{"formula": "LiPtF5", "sg": "C2/c", "xc": "r²SCAN", "atomic volume [Å^3/atom]": 13.4}
{"formula": "Mg2Ni3Al", "sg": "R-3m, No. 166", "xc": "r²SCAN", "atomic volume [Å^3/atom]": 13.6}
{"formula": "Sr2Ag3InSb4", "sg": "P-4m2, No. 115", "xc": "r²SCAN+rVV10", "atomic volume [Å^3/atom]": 27.3}
{"formula": "Ti2CoIr2AuAl2", "sg": "P-4m2", "xc": "r²SCAN", "atomic volume [Å^3/atom]": 14.4}
{"formula": "ScZr2Cu2", "sg": "P4/mbm, No. 127", "xc": "r²SCAN", "atomic volume [Å^3/atom]": 18.7}
{"formula": "Na3Ag3ZnCl8", "sg": "R-3m, No. 166", "xc": "r²SCAN", "atomic volume [Å^3/atom]": 22.7}
{"formula": "MnSbTe3", "sg": "Pnma, No. 62", "xc": "r²SCAN+rVV10", "atomic volume [Å^3/atom]": 29.5}
{"formula": "BaSr2NbO5", "sg": "Immm, No. 71", "xc": "r²SCAN", "atomic volume [Å^3/atom]": 15.9}
{"formula": "MoNi12Al3", "sg": "P4/mmm, No. 123", "xc": "r²SCAN", "atomic volume [Å^3/atom]": 11.1}
{"formula": "K3Sm(BO3)2", "sg": "Pnma, No. 62", "xc": "r²SCAN", "atomic volume [Å^3/atom]": 14.9}
{"formula": "TlAg2TcBr8", "sg": "P-1, No. 2", "xc": "r²SCAN+rVV10", "atomic volume [Å^3/atom]": 28.3}
{"formula": "CaLa2Ir", "sg": "R3m", "xc": "r²SCAN", "atomic volume [Å^3/atom]": 37.9}
{"formula": "MgBe2Br6", "sg": "C2/c", "xc": "r²SCAN+rVV10", "atomic volume [Å^3/atom]": 26.8}
{"formula": "Hg2Tl2Te", "sg": "R-3m, No. 166", "xc": "r²SCAN+rVV10", "atomic volume [Å^3/atom]": 30.5}
{"formula": "Y5Co2Rh", "sg": "I4/mcm", "xc": "r²SCAN", "atomic volume [Å^3/atom]": 23.0}
{"formula": "RbAgFeCl5", "sg": "C2/c, No. 15", "xc": "r²SCAN+U+rVV10", "atomic volume [Å^3/atom]": 28.4}
{"formula": "Na2NiPtO4", "sg": "P2/m", "xc": "r²SCAN+U", "atomic volume [Å^3/atom]": 10.8}
{"formula": "Ag2PbCdCl6", "sg": "R-3, No. 148", "xc": "r²SCAN+rVV10", "atomic volume [Å^3/atom]": 26.1}
{"formula": "Lu5Ir2", "sg": "C2/c, No. 15", "xc": "r²SCAN", "atomic volume [Å^3/atom]": 24.1, "experimental value": "volume = 23.72 Å³/atom (diffraction)"}
{"formula": "Y8C4Bi", "sg": "C2/m, No. 12", "xc": "r²SCAN", "atomic volume [Å^3/atom]": 22.5}
{"formula": "ZrGeAs", "sg": "Pnma, No. 62", "xc": "r²SCAN", "atomic volume [Å^3/atom]": 19.0}
{"formula": "RaCo(SO4)2", "sg": "P-1, No. 2", "xc": "r²SCAN+U", "atomic volume [Å^3/atom]": 14.4}
{"formula": "CsC4O3SF9", "sg": "P21, No. 4", "xc": "r²SCAN+rVV10", "atomic volume [Å^3/atom]": 14.0, "experimental value": "volume = 14.69 Å³/atom (173 K, diffraction)"}
{"formula": "TbAg3(CN)6·3H2O", "sg": "P63/mcm, No. 193", "xc": "r²SCAN+rVV10", "atomic volume [Å^3/atom]": 13.0, "experimental value": "volume = 14.15 Å³/atom (290 K, diffraction)"}
{"formula": "ScHfRhPt", "sg": "F-43m, No. 216", "xc": "r²SCAN", "atomic volume [Å^3/atom]": 17.5}
{"formula": "Nb4InC2As", "sg": "P-6m2", "xc": "r²SCAN", "atomic volume [Å^3/atom]": 15.1}
{"formula": "ordered Zr0.5Ti1.5Ru", "sg": "P4/mmm, No. 123", "xc": "r²SCAN", "atomic volume [Å^3/atom]": 16.2}
{"formula": "LaAuAl", "sg": "P-6m2, No. 187", "xc": "r²SCAN", "atomic volume [Å^3/atom]": 24.1}
{"formula": "ordered Mg0.5Zn0.5Pt3", "sg": "P4/mmm, No. 123", "xc": "r²SCAN", "atomic volume [Å^3/atom]": 15.0}
{"formula": "Na5RhO4", "sg": "C2/m", "xc": "r²SCAN", "atomic volume [Å^3/atom]": 14.2}
{"formula": "La3SbTe2", "sg": "Immm", "xc": "r²SCAN+rVV10", "atomic volume [Å^3/atom]": 34.1}
{"formula": "Sc2Cu3Ga5", "sg": "Cmc21, No. 36", "xc": "r²SCAN", "atomic volume [Å^3/atom]": 15.6}